Crystal & Symmetry & System & Method & Remark & Result & lab value \\
\hline
tetragonal AsGaInP & P4̄m2, #115 & - & LDA & - & theoretical direct band gap 0.150 eV & - \\
BaCo2C2 & I4/mmm & - & HSE06 & without LO-TO splitting & highest optical phonon frequency at Γ 638 cm^-1 & - \\
tetragonal MoO₈Sr₂W & I4̄, #82 & - & PBEsol & - & elastic stiffness c33 104.1 GPa; elastic stiffness c44 32.62 GPa; ω_max(Γ) of the simulation cell 915.5 cm^-1; Poisson's ratio (Hill) 0.299; polycrystalline longitudinal sound velocity 4.542 km s⁻¹; transverse elastic wave velocity in the polycrystal 2.433 km s⁻¹ & - \\
triclinic AgBaO₄ & P1̄, #2 & - & PBEsol & doubtful: it relaxed to a cell whose proportions differ from the given one's by over 8% & mean electronic dielectric constant ε_∞ 6.749; isotropically averaged refractive index n(λ → ∞) 2.598 & - \\
HfTi2Hg3 & P4/mmm & - & LDA & - & average DOS within approximately ±0.2 eV of the Fermi level 0.850 states/eV per atom & - \\
gamma-O₃W & - & ε_[010] = +2%, uniaxial & PET-MAD-S 1.6 (machine-learned potential) & - & volume per atom 14 Å^3/atom & unstrained O3W (P21/c): volume 13.22 Å³/atom (diffraction) \\
tetragonal zircon BiVO4 & I41/amd & - & PBEsol & - & wavenumber of the lowest-lying optical phonon at the Brillouin zone centre (negative if imaginary) 70.17 cm^-1 & - \\
Mg2CdZn2O5 & R-3m & +1.5% uniaxial strain along [1-100] & PBEsol & - & volume per atom 10 Å^3/atom & - \\
VSe & P63/mmc & -2.4% biaxial strain in the (0001) plane & MACE-MPA-0 (machine-learned potential) & not the ground state; without LO-TO splitting & highest optical phonon frequency at Γ 201 cm^-1 & - \\
tetragonal AsBa₂ & I4/mmm, #139 & (100) plane strained biaxially by -1.5% & PBEsol & without LO-TO splitting & highest optical phonon frequency at Γ 149 cm^-1 & - \\
Cs2NaCdF6 & Fm-3m & +3.6% biaxial strain in the (001) plane & HSE06 & - & theoretical band gap E_g 0.0 eV & - \\
orthorhombic B₂NP & Pmc2₁, #26 & (001) plane strained biaxially by +3.6% & GFN1-xTB (tight binding) & - & theoretical direct band gap 2.040 eV & - \\
hexagonal Ga₂PdRuTi₂ & P6̄m2, #187 & at 12 GPa & HSE06 & - & volume per atom 14 Å^3/atom & - \\
tetragonal AsBe₂Li₂P & P4mm, #99 & - & HSEsol & - & volume per atom 13 Å^3/atom & - \\
ZrN & R3m & - & r2SCAN & doubtful & 300 K lattice-scattering resistivity in the basal plane 53.22 μΩ-cm; e-ph resistivity at 300 K (I ∥ c) 90.10 μΩ-cm; electron-phonon coupling constant λ 0.168; electronic mean free path ℓ at 300 K 11.90 nm & ZrN (Fm-3m): electron–phonon coupling constant 0.67; ZrN (NaCl type, Fm-3m): resistivity 14 μΩ cm; ZrN (fcc, Fm-3m): resistivity 21 μΩ cm \\
orthorhombic InN₃Sc₂ & Pmmm, #47 & - & HSE06 & - & lattice parameter a 3.213 Å; lattice constant b 4.557 Å; lattice constant c 9.607 Å; mass density 5.826 g cm⁻³; average distance from each atom to its closest neighbor 2.256 Å & - \\
tetragonal CdS₂Sn & P4/mmm, #123 & - & HSE06 & without LO-TO splitting & highest optical phonon frequency at Γ 181 cm^-1 & - \\
tetragonal AgTi₂ & I4/mmm, #139 & - & AM05 & - & wavenumber of the lowest-lying optical phonon at the Brillouin zone centre (negative if imaginary) 132.3 cm^-1 & - \\
Pb2CdO2Cl2 & C2/m & - & rVV10 & - & ω_max(Γ) of the simulation cell 462.5 cm^-1 & - \\
zinc-blende GaN & - & +3% [111] uniaxial strain, lateral dimensions fixed & GLLB-SC & - & theoretical band gap E_g 2.6 eV & unstrained GaN (zincblende, F-43m): band gap 3.3 eV (0 K) \\
trigonal CZr₂ & P3̄1m, #162 & - & r2SCAN & - & volume per atom 17 Å^3/atom & - \\
monoclinic CsGaInO₄Rb & P2/m, #10 & - & SevenNet-0 (machine-learned potential) & - & incompressibility 89 GPa & - \\
orthorhombic Ag₂S₂Se₂SnZn & Fmm2, #42 & - & r2SCAN+rVV10 & doubtful: it includes the strain energy of another functional's geometry & formation energy -0.5 eV per atom & - \\
CsCl-type AlPd & - & - & LDA & - & volume per atom 14 Å^3/atom & - \\